{"compound": "MgY3N", "space_group": "Pm-3m", "system": "+1.5% biaxial strain in the (001) plane", "method": "SCAN", "volume per atom [Å^3/atom]": 23.4}
{"compound": "Cd4SSe3", "space_group": "I-42m", "method": "Stillinger-Weber (force field)", "volume per atom [Å^3/atom]": 26.9}
{"compound": "V2MoRh", "space_group": "Fm-3m", "method": "SG4", "volume per atom [Å^3/atom]": 13.6}
{"compound": "FeTaO4", "space_group": "F222", "method": "vdW-DF-cx", "volume per atom [Å^3/atom]": 12.2}
{"compound": "AlGa3O4F4", "space_group": "P3m1", "method": "PBEsol+D3", "volume per atom [Å^3/atom]": 11.5}
{"compound": "CsPbI3", "space_group": "I4/mcm", "expt.": "CsPbI3 (Pnma): volume 47.46 Å³/atom (295 K, diffraction)", "method": "DFT-HSE06", "volume per atom [Å^3/atom]": 49.8}
{"compound": "boron nitride", "space_group": "F-43m", "expt.": "volume 5.91 Å³/atom (diffraction)", "method": "HISS", "volume per atom [Å^3/atom]": 5.7}
{"compound": "Hf2Ge", "space_group": "I4/mcm", "system": "ε_[110] = -1%, uniaxial", "method": "DFT-HSE06", "volume per atom [Å^3/atom]": 19.2}
{"compound": "ScTaTiFe3", "space_group": "I4/mmm", "method": "r2SCAN+rVV10", "volume per atom [Å^3/atom]": 13.7}
{"compound": "Sr4CaO5", "space_group": "I4/m", "method": "SevenNet-l3i5 (machine-learned potential)", "volume per atom [Å^3/atom]": 17.0}
{"compound": "Cd3Au3Ag2", "space_group": "C2/m", "method": "DFT-PBEsol", "remark": "doubtful: two programs disagree under PBEsol", "volume per atom [Å^3/atom]": 17.8}
{"compound": "VMo2CrO6", "space_group": "R3", "method": "DFT (LDA)", "volume per atom [Å^3/atom]": 9.4}